Y2Ga3Si (space group Pmm2, #25) was studied in DFT-r2SCAN, where its shear modulus G equals 66.4 GPa, its E equals 159 GPa, its Poisson's ratio ν equals 0.20, its crystal density equals 5.69 g/cc, its K equals 85.4 GPa and its AU equals 0.16.
9R-BaMnO3 was studied in r2SCAN+U, where its shear modulus G equals 67.6 GPa, its E equals 170 GPa, its Poisson's ratio ν equals 0.26, its crystal density equals 6.15 g/cc, its K equals 117 GPa and its AU equals 0.44. In the lab, BaMnO3 (β, hexagonal, P63/mmc) shows a density of 6.07 g/cm³ (pycnometry).
YScAu (space group Pnma, #62) was studied in DFT-r2SCAN, where its shear modulus G equals 29.8 GPa, its E equals 79.6 GPa, its Poisson's ratio ν equals 0.34, its crystal density equals 7.70 g/cc, its K equals 81.2 GPa and its AU equals 1.3.
CoNi2AuN (space group P4/mmm, #123) was studied in DFT-r2SCAN, where its shear modulus G equals 76.5 GPa, its E equals 205 GPa, its Poisson's ratio ν equals 0.34, its crystal density equals 11.5 g/cc, its K equals 215 GPa and its AU equals 0.41.
Within DFT-r2SCAN, BaZnPF (space group P4/nmm, #129) is found to have a shear modulus G of 34.2 GPa, an E of 86.2 GPa, a Poisson's ratio ν of 0.26, a crystal density of 5.15 g/cc, a K of 59.9 GPa and an AU of 0.20.
CsRb2PuF6 (space group P2_1/c, #14) was studied in DFT-r2SCAN, where its shear modulus G equals 8.6 GPa, its E equals 23.1 GPa, its Poisson's ratio ν equals 0.34, its crystal density equals 4.75 g/cc, its K equals 22.8 GPa and its AU equals 0.65.
Within DFT-r2SCAN, VPd2Au (space group P4/mmm, #123) is found to have a shear modulus G of 53.4 GPa, an E of 144 GPa, a Poisson's ratio ν of 0.35, a crystal density of 12.5 g/cc, a K of 164 GPa and an AU of 0.83.
Within r2SCAN+rVV10, Ta2NbSe6 (space group C2/m) is found to have a shear modulus G of 23.0 GPa, an E of 58.3 GPa, a Poisson's ratio ν of 0.27, a crystal density of 7.56 g/cc, a K of 36.2 GPa and an AU of 5.9.
EuPdGe (space group P2_1/c, #14) was studied in DFT-r2SCAN, where its shear modulus G equals 23.8 GPa, its E equals 62.5 GPa, its Poisson's ratio ν equals 0.31, its crystal density equals 8.35 g/cc, its K equals 53.4 GPa and its AU equals 1.0.
Nb5Al3B (space group P6_3/mcm, #193) was studied in DFT-r2SCAN, where its shear modulus G equals 117 GPa, its E equals 286 GPa, its Poisson's ratio ν equals 0.22, its crystal density equals 6.46 g/cc, its K equals 171 GPa and its AU equals 0.03.
Within DFT-r2SCAN, Dy3Ni13B2 (space group P6/mmm, #191) is found to have a shear modulus G of 83.9 GPa, an E of 217 GPa, a Poisson's ratio ν of 0.29, a crystal density of 9.43 g/cc, a K of 172 GPa and an AU of 0.05.
CuGe (space group P6_3/mmc, #194) was studied in DFT-r2SCAN, where its shear modulus G equals 35.6 GPa, its E equals 96.1 GPa, its Poisson's ratio ν equals 0.35, its crystal density equals 7.41 g/cc, its K equals 108 GPa and its AU equals 2.5.
Ca5In2Sb6 (space group Pbam, #55) was studied in r2SCAN+rVV10, where its shear modulus G equals 24.3 GPa, its E equals 61.0 GPa, its Poisson's ratio ν equals 0.25, its crystal density equals 4.91 g/cc, its K equals 41.0 GPa and its AU equals 0.31. As measured, it has a shear modulus of 21.9 GPa (speed of sound), a density of 4.87 g/cm³ (orthorhombic, calculated from X-ray cell) and a bulk modulus of 38.2 GPa (speed of sound).
Y2Cu2O5 (space group Pnma, #62) was studied in DFT-r2SCAN, where its shear modulus G equals 52.5 GPa, its E equals 137 GPa, its Poisson's ratio ν equals 0.31, its crystal density equals 5.17 g/cc, its K equals 114 GPa and its AU equals 0.34.
MnAl2Te4 (space group P-42m, #111) was studied in r2SCAN+rVV10, where its shear modulus G equals 17.8 GPa, its E equals 45.9 GPa, its Poisson's ratio ν equals 0.29, its crystal density equals 4.70 g/cc, its K equals 36.1 GPa and its AU equals 1.1.
SrBi2O4 (space group C2/m, #12) was studied in r2SCAN+rVV10, where its shear modulus G equals 21.0 GPa, its E equals 51.4 GPa, its Poisson's ratio ν equals 0.23, its crystal density equals 7.61 g/cc, its K equals 25.7 GPa and its AU equals 2.2. In experiments on it, the density is 7.392 g/cm³ (from XRD lattice parameters).
Pd6CuIn5 (space group Immm, #71) was studied in DFT-r2SCAN, where its shear modulus G equals 30.9 GPa, its E equals 86.1 GPa, its Poisson's ratio ν equals 0.40, its crystal density equals 10.5 g/cc, its K equals 137 GPa and its AU equals 5.3.
CaIn4Sn (space group Cmcm, #63) was studied in DFT-r2SCAN, where its shear modulus G equals 10.0 GPa, its E equals 27.8 GPa, its Poisson's ratio ν equals 0.39, its crystal density equals 6.49 g/cc, its K equals 42.4 GPa and its AU equals 3.2.
Pd6ZnAl (space group P4/mmm, #123) was studied in DFT-r2SCAN, where its shear modulus G equals 42.1 GPa, its E equals 117 GPa, its Poisson's ratio ν equals 0.39, its crystal density equals 10.5 g/cc, its K equals 176 GPa and its AU equals 2.6.
Within DFT-r2SCAN, Sc2NbC2 (space group R-3m, #166) is found to have a shear modulus G of 46.4 GPa, an E of 124 GPa, a Poisson's ratio ν of 0.34, a crystal density of 4.66 g/cc, a K of 126 GPa and an AU of 21.
Ni8Cu (space group I4/mmm) was studied in DFT-r2SCAN, where its shear modulus G equals 95.2 GPa, its E equals 249 GPa, its Poisson's ratio ν equals 0.31, its crystal density equals 9.28 g/cc, its K equals 213 GPa and its AU equals 0.72.
CsNdTa2O7 (space group P4/mmm, #123) was studied in DFT-r2SCAN, where its shear modulus G equals 49.3 GPa, its E equals 124 GPa, its Poisson's ratio ν equals 0.26, its crystal density equals 7.27 g/cc, its K equals 78.7 GPa and its AU equals 2.4.
SrPd(SO4)2 (space group R-3, #148) was studied in DFT-r2SCAN, where its shear modulus G equals 35.2 GPa, its E equals 90.0 GPa, its Poisson's ratio ν equals 0.28, its crystal density equals 4.37 g/cc, its K equals 65.5 GPa and its AU equals 0.82.
Within DFT-r2SCAN, Y3MgZn4 (space group R-3m) is found to have a shear modulus G of 36.2 GPa, an E of 91.3 GPa, a Poisson's ratio ν of 0.26, a crystal density of 5.37 g/cc, a K of 63.3 GPa and an AU of 0.28.
SrIrIn5 (space group P4/mmm, #123) was studied in DFT-r2SCAN, where its shear modulus G equals 37.5 GPa, its E equals 93.9 GPa, its Poisson's ratio ν equals 0.25, its crystal density equals 8.28 g/cc, its K equals 62.6 GPa and its AU equals 0.08.
pyroxene SrCoGe2O6 was studied in r2SCAN+U, where its shear modulus G equals 51.3 GPa, its E equals 133 GPa, its Poisson's ratio ν equals 0.30, its crystal density equals 5.11 g/cc, its K equals 108 GPa and its AU equals 0.12.
Within r2SCAN+U, CaCrP2O7 (space group P-1, #2) is found to have a shear modulus G of 42.8 GPa, an E of 109 GPa, a Poisson's ratio ν of 0.27, a crystal density of 3.32 g/cc, a K of 67.2 GPa and an AU of 1.7.
C26H16N6 (space group P-1) was studied in r2SCAN+rVV10, where its shear modulus G equals 4.2 GPa, its E equals 11.4 GPa, its Poisson's ratio ν equals 0.34, its crystal density equals 1.36 g/cc, its K equals 11.3 GPa and its AU equals 8.5.
CsTiP2O7 (space group P2_1/c, #14) was studied in r2SCAN+U, where its shear modulus G equals 37.9 GPa, its E equals 93.4 GPa, its Poisson's ratio ν equals 0.23, its crystal density equals 3.63 g/cc, its K equals 57.7 GPa and its AU equals 0.60.
Within DFT-r2SCAN, stishovite (SiO2) is found to have a shear modulus G of 226 GPa, an E of 546 GPa, a Poisson's ratio ν of 0.21, a crystal density of 4.27 g/cc, a K of 303 GPa and an AU of 0.64. In the lab, it shows a shear modulus of 220 GPa (stishovite), a Young's modulus of 536.2 GPa (single crystal, Hill average of measured single-crystal constants), a Poisson's ratio of 0.217 (stishovite, 298 K, isotropic aggregate average from single-crystal elastic constants), a density of 4.28 g/cm³ (stishovite, 298 K, crystallographic) and a bulk modulus of 306 GPa (stishovite, adiabatic).
Within DFT-r2SCAN, La4Al6O15 (space group C2/c) is found to have a shear modulus G of 32.7 GPa, an E of 87.1 GPa, a Poisson's ratio ν of 0.33, a crystal density of 4.71 g/cc, a K of 82.8 GPa and an AU of 0.91.
Within r2SCAN+U, CaNiF4 (space group C2/c, #15) is found to have a shear modulus G of 40.4 GPa, an E of 105 GPa, a Poisson's ratio ν of 0.30, a crystal density of 3.90 g/cc, a K of 84.6 GPa and an AU of 0.15.